First-principles data

GW (G0W0@PBE) gives BiSbSe2Te (space group P2/m) a calculated band gap of 0.52 eV. Experiment gives BiSbSe2Te (alloy, R-3m) a band gap of 0.26 eV (5 K, onset of infrared transmittance). PBE gives trigonal InGaAlAs3 (space group P3m1, #156) an energy of formation of -0.34 eV per atom. PET-MAD-S 1.6 (machine-learned potential) gives trigonal Sc2AlN3 (space group P-3m1, #164) an elastic constant C44 of 156.1 GPa. LDA gives monoclinic MnCl2 (space group C2/m, #12) (+1.5% shear strain between [100] and [010]) a net moment of 0.00 μB per atom. PET-OMat-S (machine-learned potential) predicts that orthorhombic Fe3CoNi (space group Fmm2, #42) (-3.6% biaxial strain in the (100) plane) has an energy relative to the unstrained cell of 8.484 meV/atom and a mean in-plane stress, positive in tension of -2.706 GPa. PET-OMat-S (machine-learned potential) predicts that rhombohedral BeMg3Hg3S7 (space group R3m, #160) (remark: without LO-TO splitting) has a top optical phonon of 585 cm⁻¹. PBE gives monoclinic BaSr2Sn3O6 (space group C2, #5) (-2.4% biaxial strain in the (001) plane) a calculated smallest direct gap of 0.229 eV. CHGNet 0.3.0+D3(BJ) (machine-learned potential) predicts that polar orthorhombic HfO2 (space group Pca21, #29) (+2% uniaxial strain along [100]) has an energy relative to the unstrained cell of 3.193 meV/atom and a uniaxial stress, positive in tension of 4.264 GPa. r2SCAN+SOC predicts that MgSnSiO5 (space group Amm2) (+2.4% uniaxial strain along [001]) has a calculated band gap of 2.84 eV. r²SCAN predicts that orthorhombic Ba3Al2Sn2 (space group Immm, #71) (+2.4% biaxial strain in the (001) plane) has a density of states within about 0.2 eV of the Fermi level of 0.314 states/eV per atom, an energy relative to the unstrained cell of 8.537 meV/atom and a mean in-plane stress, positive in tension of 1.619 GPa. PBEsol predicts that ScAlO3 (space group R32) (-2% uniaxial strain along [0001]) has a volume of 10.0 Å³ per atom. In experiments on unstrained ScAlO3 (Pnma), the volume is 9.30 Å³/atom (diffraction). r²SCAN predicts that rhombohedral Si5CGe4 (space group R3m, #160) (-1% uniaxial strain along [0001]) has a mean transverse strain of 0.174 %. PBE predicts that CoNiAl2 (space group P4/mmm) (at 4.5 GPa) has a density of states within about 0.2 eV of the Fermi level of 0.567 states/eV per atom and a mean Fermi velocity of 3.722 10⁵ m/s. PBEsol predicts that a sheet of ZrSSe (+1% biaxial strain in its plane) (remark: doubtful) has an ionization potential of 5.83 eV. PBE gives B2 FeSi (remark: doubtful) a density of states within about 0.2 eV of the Fermi level of 0.224 states/eV per atom. PBEsol gives rhombohedral Pb2SSe (space group R-3m, #166) (on the lattice of Sn2SSe) a mean distance to the nearest neighbour of 2.903 Å and a mean distance from the Pb site to its 6 nearest neighbours of 2.922 Å. rev-vdW-DF2 predicts that Ca4P2O (space group I4/mmm) (+0.75% biaxial strain in the (110) plane) has a mean electron mass of 0.27 electron masses. r²SCAN predicts that VMoN2 (space group P63/mmc) (remark: doubtful: it includes the strain energy of another functional's geometry) has an energy of formation of -0.97 eV per atom. r²SCAN predicts that tetragonal CsSnClIBr (space group P4/mmm, #123) (+1.2% uniaxial strain along [100]) has a volume of 41.5 Å³ per atom. PBE predicts that tetragonal RuRhCo2 (space group P4/mmm, #123) has a net moment of 0.62 μB per atom. WC predicts that rhombohedral CsNiCl3 (space group R-3m, #166) (remark: doubtful: it includes the strain energy of another functional's geometry) has an energy of formation of -1.23 eV per atom. PBEsol gives tetragonal Hg4S3Te (space group I-42m, #121) (+2.4% biaxial strain in the (001) plane, other dimensions held) an energy relative to the unstrained cell of 10.23 meV/atom and a mean in-plane stress, positive in tension of 2.406 GPa. MACE-MPA-0 (machine-learned potential) gives tetragonal W5Co3Pt2 (space group P4/mmm, #123) an energy of formation of -0.05 eV per atom. PBEsol predicts that Nb7MoN8 (space group Pmm2) (+0.8% biaxial strain in the (010) plane) has a density of states within about 0.4 eV of the Fermi level of 0.240 states/eV per atom, an energy relative to the unstrained cell of 2.869 meV/atom and a mean in-plane stress, positive in tension of 5.669 GPa. PET-MAD-S 1.6 (machine-learned potential) gives orthorhombic BiSc2F9 (space group Cmmm, #65) an energy of formation of -3.65 eV per atom. PET-OMat-S (machine-learned potential) predicts that Co5Pt2Cu (space group P3m1) (+1% biaxial strain in the (0001) plane) has an energy relative to the unstrained cell of 3.073 meV/atom and a mean in-plane stress, positive in tension of 3.857 GPa. PBE predicts that LaGdO3 (space group P3m1) (-2% biaxial strain in the (0001) plane) has a net moment of 1.40 μB per atom. PW91 predicts that a sheet of SnSe (-2% biaxial strain in its plane) has an ionization potential of 4.15 eV. PBEsol gives a sheet of Sb2SeTe2 an electron affinity of 4.37 eV. GW (G0W0@PBEsol) predicts that cinnabar-type HgTe has a calculated smallest direct gap of 0.793 eV. As measured, HgTe (F-43m) has a band gap of 0.0 eV (300 K). PET-OMAD-S (machine-learned potential) gives orthorhombic CoCuAl2 (space group Cmme, #67) (-1.5% biaxial strain in the (001) plane) an energy relative to the unstrained cell of 6.423 meV/atom and a mean in-plane stress, positive in tension of -5.739 GPa. LDA gives trigonal Ta2W2Se5Te3 (space group P3m1, #156) (+1.5% biaxial strain in the (0001) plane) (remark: doubtful: the average over energy may be far from the value at the Fermi level itself, and can even change the other way) a density of states within about 0.4 eV of the Fermi level of 0.377 states/eV per atom.